First-principles data

formula  symmetry  system  functional  remark  result  lab value
WRe₃Se₃Te₅  P3m1  -  rev-vdW-DF2  -  mean density of states in a window of roughly ±0.4 eV centred on EF 0.654 states/eV per atom; spin polarization near the Fermi level 5.71 %; maximum spin magnetic moment on a single atom 0.378 μB  -
antiperovskite CdCNi₃  Pm-3m  -  PBEsol  -  lowest Γ-point phonon frequency excluding acoustic modes (imaginary reported as negative) 126.8 cm⁻¹  -
Hf3TiO8  P-4m2  -  PBEsol  -  V/N 10.5 Å^3/atom  -
IrPdNi₂Si₂Ge₂  Pm  -0.75% isotropic strain within the (001) plane  PET-OMat-S (machine-learned potential)  -  V/N 14.2 Å^3/atom  -
Sn₃SiGe₂N₆  C2/m  -  LDA  -  V/N 11.7 Å^3/atom  -
InTaSe₄  P-6m2  -  r2SCAN+D3(BJ)  -  V/N 23.7 Å^3/atom  -
Ag₅CdSn₂  Pmm2  -  PET-MAD-S 1.6 (machine-learned potential)  without LO-TO splitting  highest optical phonon frequency at Γ 151 cm⁻¹  -
ordered CdS₀.₅Se₀.₅  R-3m  -  PET-OMat-S (machine-learned potential)  -  V/N 22.3 Å^3/atom  -
Ga₂B₂N₃P  P3m1  -  MS2  -  theoretical band-gap energy 0.00 eV  -
ordered Ta₀.₅Nb₀.₅C  P4/mmm  -  LDA  -  mean density of states in a window of roughly ±0.2 eV centred on EF 0.333 states/eV per atom; mean carrier speed at the Fermi energy 8.596 10⁵ m/s  -
Ga₂AlAs₃  Imm2  uniaxial [010] strain of +1%  GFN1-xTB (tight binding)  -  energy relative to the unstrained structure 0.553 meV atom⁻¹; uniaxial stress (tension positive) 0.746 GPa  -
Li2TaNbO6  R3  +4.5% shear strain between [1-100] and [11-20]  PBE  -  theoretical band-gap energy 3.43 eV  -
CdI2-type platinum diselenide  -  uniaxial [0001] strain of +1%  PBE+D3(BJ)  -  V/N 19.9 Å^3/atom  unstrained PtSe2 (P-3m1): volume = 20.18 Å³/atom (diffraction)
ordered Hf₀.₂₅Zr₀.₇₅O₂  Pmmm  -  PBEsol  -  formation energy -3.53 eV per atom  -
K4BiPO5  Amm2  -  PBE  -  theoretical band-gap energy 0.00 eV  -
Si₅C₃Ge₂  I-4m2  at a pressure of 6 GPa  GFN1-xTB (tight binding)  -  V/N 14.6 Å^3/atom  -
MgSn₂O₃  P2₁/m  -  SevenNet-l3i5 (machine-learned potential)  -  formation energy -1.62 eV per atom  -
LaFeAl₂O₆  Fm-3m  -  RPBE  not the ground state  magnetic moment per atom 0.49 μB/atom  -
4H-silicon carbide  -  (0001) biaxial strain, ε∥ = -2.4%, ε⊥ = 0  GFN1-xTB (tight binding)  -  electron effective mass 0.53 m₀  unstrained SiC (4H, P63mc): electron mass = 0.36 m_e (conductivity)
ordered Ge₀.₅Si₀.₅O₂  Imm2  -  MACE-MPA-0+D3(BJ) (machine-learned potential)  -  formation energy -2.33 eV per atom  -
Ti4Al2CN  P-3m1  -  WC  -  mean density of states in a window of roughly ±0.2 eV centred on EF 0.449 states/eV per atom  -
ordered Cd₀.₂₅Hg₀.₂₅Zn₀.₅S  Cm  -  Stillinger-Weber (force field)  -  G_VRH 33.08 GPa; Young's modulus (Voigt–Reuss–Hill average) 87.57 GPa; Poisson's ratio (Hill) 0.324; longitudinal sound speed in the polycrystalline material 4.873 km s⁻¹; polycrystalline transverse sound velocity 2.489 km s⁻¹; θD^el 295.3 K  -
Pb₂CdAs₂  Cmc2₁  -  TPSS  doubtful  electron effective mass 0.36 m₀  -
ordered CuIn₀.₅Ga₀.₅O₂  P-3m1  -  PET-OMat-S (machine-learned potential)  -  lowest Γ-point phonon frequency excluding acoustic modes (imaginary reported as negative) 36.30 cm⁻¹  -
ordered Mo₀.₂₅W₀.₇₅  Fm-3m  (001) biaxial strain, ε∥ = +2%, ε⊥ = 0  optB88-vdW  doubtful: the k-mesh, or the interpolation on it, may be too coarse  mean density of states in a window of roughly ±0.2 eV centred on EF 0.531 states/eV per atom; mean carrier speed at the Fermi energy 4.969 10⁵ m/s  -
InAlO₃  R3m  -3% isotropic strain within the (11-20) plane  PBEsol  -  energy relative to the unstrained structure 19.07 meV atom⁻¹; direction-averaged in-plane stress σip (positive for tension) -8.921 GPa  -
Cr₂AgTe₄  Fd-3m  -  SCAN  -  mean density of states in a window of roughly ±0.4 eV centred on EF 0.267 states/eV per atom; spin polarization near the Fermi level 23.15 %; maximum spin magnetic moment on a single atom 3.204 μB  -
Cs2HgCl4  P21  -  HSE06@PBE  -  theoretical minimum direct energy gap 4.356 eV  -
MgCd₂O₃  P3m1  -  PBEsol  -  V/N 14.8 Å^3/atom  -
ordered Ge₀.₃₇₅Si₀.₆₂₅  R3m  -  GFN1-xTB (tight binding)  -  theoretical minimum direct energy gap 1.153 eV  -
YSc₂Ga₂N₅  R3m  -  LDA  -  theoretical minimum direct energy gap 1.396 eV  -
Hf₅SiN₈  R-3m  at a pressure of 5 GPa  PBEsol  -  electron effective mass 0.32 m₀  -